DFT results

Task: estimate the PBEsol result for Ba₃Be₃As₂PH₃ (R3, rhombohedral) ((10-10) biaxial strain, ε = +2.4%).
Answer: volume per atom 18.2 Å^3/atom

Task: estimate the r2SCAN+rVV10 result for Al3B4N4P3 (Imm2) (remark: doubtful).
Answer: DOS within ~0.4 eV of E_F 0.125 states/eV per atom

Task: estimate the r2SCAN+D3(BJ) result for C₇H₁₀NO₅P (P-1, triclinic) (remark: without LO-TO splitting).
Answer: highest optical phonon frequency at Γ 3239 1/cm

Q: What does LDA give for Pd₄Cu (I4/m, tetragonal)?
A: The calculated bandgap energy is 0.00 eV.

Q: What does AK13 give for Ga₂AlB₂As₅ (Cm, monoclinic) ((010) biaxial strain, ε = +0.5%)?
A: The reciprocal of the direction-averaged inverse hole effective mass is 0.244 m₀.

Task: estimate the r2SCAN+D3(BJ) result for Zr₃PtS₆Se₂ (P3m1, trigonal) ((0001) biaxial strain, ε = -1.5%).
Answer: strain energy per atom 5.751 meV atom⁻¹ and half-trace of the in-plane stress tensor (compression negative) -2.687 GPa

Task: estimate the HLE17 result for YAB (YAl₃B₄O₁₂) (at p = 16 GPa) (remark: doubtful).
Answer: reciprocal of the direction-averaged inverse hole effective mass 9.077 m₀

Task: estimate the r²SCAN result for NiZnC₄N₄ (P4₂/mcm, tetragonal) (at p = 3 GPa).
Answer: average electron effective mass 1.51 m₀

Q: What does TASK give for CsRbMgI4 (Cmmm) (remark: doubtful)?
A: The reciprocal of the direction-averaged inverse hole effective mass is 1.983 m₀.

Q: What does HSE06 give for Cu₂Au₃Ge (Cmmm, orthorhombic) (at the lattice parameters of Cu₂Au₃Sn)?
A: The DOS within ~0.2 eV of E_F is 0.239 states/eV per atom.

Q: What does HSE06 give for Sc₂In₂P₃F₃ (C2, monoclinic)?
A: The calculated E_g (direct) is 1.320 eV and the median optical transition energy is 4.258 eV.

Q: What does PBEsol give for HfNiSi3 (Cmmm)?
A: The lowest q = 0 optical phonon frequency ν_opt (minus sign if imaginary) is 62.01 1/cm.

Q: What does PBEsol give for MoMnIrGe (F-43m, cubic) (remark: doubtful)?
A: The elastic constant C12 is 196.8 GPa, the elastic constant C44 is 120.4 GPa, the maximum local spin moment is 2.655 Bohr magnetons, the polycrystalline Poisson's ratio ν (Hill average) is 0.322, the longitudinal sound velocity v_l (polycrystalline) is 5.490 km/s and the polycrystalline shear wave velocity is 2.815 km/s.

Task: estimate the sX-LDA result for SrHOCl (P6₃mc, hexagonal).
Answer: calculated bandgap energy 6.00 eV

Q: What does r²SCAN give for Sb₃Al₅N₇P (P3m1, trigonal)?
A: The crystallographic density D_x is 4.643 g/cm^3, the average nearest-neighbor distance ⟨d_NN⟩ is 1.981 angstrom, the unit cell dimension a is 3.146 angstrom, the unit-cell edge length c is 26.25 angstrom and the mean distance between the Sb site and its first-shell neighbors is 2.372 angstrom.

Task: estimate the MGGAC result for CrCoPt₂ (P4/mmm, tetragonal) (remark: doubtful).
Answer: ⟨v_F⟩ 3.113 10⁵ m/s

Q: What does OFR2 give for MoMn₃Pd₁₂ (P4/mmm, tetragonal) (at p = 6 GPa)?
A: The calculated bandgap energy is 0.00 eV.

Task: estimate the MACE-MPA-0 (machine-learned potential) result for T′-La2CuO4 (I4/mmm).
Answer: volume per atom 14.7 Å^3/atom
Measurements on La2CuO4 (Cmce) find a volume of 13.63 Å³/atom (diffraction).

Q: What does PBEsol give for NbWSi₂C₄ (P3m1, trigonal)?
A: The enthalpy of formation is 0.12 eV/atom.

Task: estimate the MGGAC result for Ag₃LaGa₂O₆ (C2/m, monoclinic).
Answer: calculated bandgap energy 1.47 eV

Task: estimate the r²SCAN result for Cr₂Mn (C2/m, monoclinic) ((010) biaxial strain, ε = -1.5%).
Answer: volume per atom 10.8 Å^3/atom

Q: What does r2SCAN-L give for CdGeTeO₆ (P312, trigonal)?
A: The average electron effective mass is 0.27 m₀.

Q: What does r²SCAN give for FeAg3F7 (Cmmm)?
A: The net spin moment is 0.36 Bohr magnetons per atom.

Task: estimate the r2SCAN+D3(BJ) result for C₆H₆N₂O₂Te (P-1, triclinic) (at p = 2 GPa).
Answer: volume per atom 10.1 Å^3/atom